According to DFT (PBE), a 2D form of tungsten disulfide (WS2) (-0.75% biaxial strain in its plane) has an E_vac − E_CBM of 3.75 eV.

At the MACE-MPA-0 (machine-learned potential) level, ScCa2TaO6 (space group Pmm2) shows a mean atomic volume of 13.6 Å³/atom.

According to DFT (PBE), ordered Sn0.25Si0.75O2 (space group Cmmm) has a hole effective mass (harmonic mean over directions) of 1.409 m₀.

According to DFT (PBE), CaMgCuS3 (space group P-6) has a unit-cell edge length a of 6.327 Å, a cell length c of 3.638 Å, a ρ_calc of 2.951 g/cm3 and a mean distance to the closest neighbouring atom of 2.397 Å.

According to DFT (PBE), RuFe4B2P (space group I4/mcm) has a unit-cell edge length a of 5.551 Å and a cell length c of 10.42 Å.

According to DFT (PBEsol), ScCuZn (space group Cmcm) (remark: without LO-TO splitting) has a highest-frequency Γ mode without LO–TO splitting of 238 1/cm.

At the DFT (PBEsol) level, MnVNP (space group Cc) (+0.8% biaxial strain in the (001) plane) shows a maximum first-shell V–neighbour separation r_max of 2.090 Å and a strain along the (001) plane normal of -0.798 %.

At the DFT (PBE) level, GaAlN2 (space group P3m1) shows a mean atomic volume of 11.4 Å³/atom.

According to DFT (PBEsol), InSc2AlO6 (space group R3) has a calculated minimum direct band gap of 3.769 eV.

According to DFT (PBEsol), cubic BaPbO3 (space group Pm-3m) (remark: doubtful) has a density of states N(E) averaged over approximately EF ± 0.2 eV of 0.138 states/eV per atom.

According to DFT (PBEsol), TiHf (space group R-3m) has a mean atomic volume of 19.3 Å³/atom.

According to DFT (PBE), SrIBr (space group P4/nmm) has a calculated minimum direct band gap of 3.266 eV. When SrIBr (Pnma) is measured, the optical gap is 5.7 eV (78 K).

At the r2SCAN meta-GGA level, MnFePd6 (space group Fm-3m) shows an elastic stiffness coefficient c44 of 91.83 GPa, a max. atomic spin moment ms of 4.159 Bohr magnetons, a Voigt-Reuss-Hill Poisson ratio ν_VRH of 0.333, a vL (polycrystal) of 4.968 km/s, a polycrystalline shear wave velocity of 2.485 km/s and a Debye temperature from elastic constants of 339.7 K.

At the AM05 level, AgBiO2 (space group C2/m) shows a calculated minimum direct band gap of 1.821 eV.

At the r2SCAN meta-GGA level, tin telluride (SnTe) (space group Fm-3m) (on the lattice of GeTe) shows a modulus of rigidity (Hill average) of 34.53 GPa, an aggregate Young's modulus Y (VRH) of 92.24 GPa, an elastic stiffness coefficient c11 of 254.1 GPa, an elastic stiffness coefficient c12 of 13.25 GPa, an elastic stiffness coefficient c44 of 9.57 GPa and a Voigt-Reuss-Hill Poisson ratio ν_VRH of 0.336.

At the PET-OMAD-S (machine-learned potential) level, BeGeAs2 (space group P3m1) shows a mean atomic volume of 19.7 Å³/atom.

At the DFT (PBEsol) level, fluorite zirconia (at 3 GPa) shows a calculated minimum direct band gap of 3.699 eV. Experimentally, ZrO2 (monoclinic, P21/c) at ambient pressure has a smallest direct gap of 5.3 eV (electron energy loss spectroscopy).

According to PW91, Ca2TiSnO6 (space group P4/mmm) (remark: doubtful) has a conduction-band effective mass of 0.67 m₀.

According to DFT (PBE), CaBi2O4 (space group Cmcm) has a minimum optical phonon frequency ω_min at the Γ point (imaginary modes negative) of -97.47 1/cm, an orientationally averaged electronic relative permittivity εr,∞ of 7.157 and a zero-frequency electronic refractive index (directional average) of 2.675.

At the DFT (PBEsol) level, a 2D form of ordered Mg0.5Cd0.5Cl2 (-0.75% biaxial strain in its plane) shows an ionisation energy of 7.86 eV.

According to DFT (PBE), niobium phosphide (NbP) (space group I4_1md) has an elastic stiffness coefficient c44 of 98.39 GPa, a Voigt-Reuss-Hill Poisson ratio ν_VRH of 0.264, a vL (polycrystal) of 7.157 km/s, a polycrystalline shear wave velocity of 4.054 km/s and a Debye temperature from elastic constants of 532.9 K. Measurements on NbP (I41md) find a C44 of 109 GPa (tetragonal non-centrosymmetric, single crystal, 77 K, ultrasound pulse-echo).

At the DFT (PBEsol) level, KBiTi2O6 (space group P4/mmm) shows a ρ_calc of 6.208 g/cm3, a mean distance to the closest neighbouring atom of 2.096 Å, a unit-cell edge length a of 5.531 Å, a cell length c of 3.846 Å and a mean distance between the bismuth site and the 12 closest atoms of 2.702 Å. In experiments on K0.5Bi0.5TiO3 (alloy, tetragonal, P4mm), the density is 5.77 g/cm³ (ceramic, 298 K, X-ray density, powder XRD Rietveld).

At the CHGNet 0.3.0 (machine-learned potential) level, Pb2GaTaN4 (space group P4mm) (remark: doubtful: it relaxed to a cell whose proportions differ from the given one's by over 8%) shows a mean atomic volume of 15.8 Å³/atom.

According to PET-OMat-S (machine-learned potential), Ba2BiSbS6 (space group Fm-3m) (remark: without LO-TO splitting) has a highest-frequency Γ mode without LO–TO splitting of 340 1/cm.